Simulation summary

r2SCAN+rVV10, from the optical spectrum run on AlZrTe (space group P4/nmm) finished: Drude plasma energy ħω_p = 4.27 eV
DFT-r2SCAN run on ZnAl4 (space group I4/m) finished: bulk modulus = 90 GPa
DFT-PBEsol run on Ca2TcC2 (space group Pnma) finished: mean atomic volume = 17.3 Å3/atom
the Bethe-Salpeter equation (on r2SCAN's bands) run on KAuS (space group I4/mmm) finished: Bethe-Salpeter binding energy Eb of the first singlet exciton = 0.919 eV, exciton singlet–triplet splitting = 39.8 meV, E(first non-dark singlet) − E(S1) = 622 meV, energy of the first bright exciton relative to the lowest singlet exciton = 622 meV
the Bethe-Salpeter equation (on r2SCAN's bands) run on Ba8Sc3Sb5O24 (space group Pm-3m), gap: G0W0 finished: Bethe-Salpeter binding energy Eb of the first singlet exciton = 0.314 eV, total oscillator strength f_tot of the first bright exciton = 1.07 per nm³, lowest bright exciton oscillator strength for optimally polarised light = 1.1 per nm³
strained cells' stresses (r2SCAN) run on Li2HfTiRhIrGeSi (space group R3m), temperature: 900, bands: hse06, carriers: holes, doping: 19 finished: AMSET input longitudinal modulus = 273 GPa
optB86b-vdW run on PdBi2 (space group I4/mmm) finished: theoretical band-gap energy = 0.00 eV [lab value: band gap = 0 eV (a metal, no gap)]
QSGW with the vertex run on ZnBeTe2 (space group I-42d) finished: QP energy gap at the vertex-corrected QSGW level = 3.26 eV, minimum vertical gap Eg,dir at the vertex-corrected QSGW level = 3.34 eV
DFT-r2SCAN run on AlSiCN (space group P3m1), (10-10)-oriented surface (remark: may be polar) finished: surface energy σ = 2.79 J/m²
r2SCAN+D4 run on (BF3)(CF4)2(SeF4) (space group P1), (101)-oriented surface finished: surface energy σ = 0.06 J/m²
r2SCAN+U run on NiSnGe2O7 (space group P1) finished: theoretical minimum direct band gap = 3.08 eV, theoretical band gap including spin-orbit coupling = 3.07 eV
DFT-r2SCAN run on Na2CaAu2 (space group P42/mnm) finished: magnetization M = 0.00 Bohr magnetons per atom
r2SCAN+U run on calcium metaniobate (space group P-3) finished: high-frequency dielectric constant = 4.16, min. optical phonon freq. (Γ point) = 129 1/cm, highest Γ-point phonon frequency including LO–TO splitting = 799 1/cm, birefringence Δn at zero frequency = 2.24, lowest IR-active phonon frequency = 187 1/cm
r2SCAN+rVV10 run on Lu2AgAsTe2 (space group R-3m) finished: modulus of elasticity in shear = 32.9 GPa, elastic modulus = 84.7 GPa
DFT-r2SCAN run on Sc3S4 (space group Cmmm), (021)-oriented surface finished: E_vac − EF = 3.74 eV
DFT-r2SCAN run on Ca2TiNbO6 (space group R3) (remark: the magnetic order is undecided) finished: magnetization M = 0.10 Bohr magnetons per atom